Measurements on CdTe (P63mc) find a band gap of 1.47 eV (film, UV-Vis absorption). PBE+D3 gives wurtzite CdTe a computed band gap of 0.82 eV.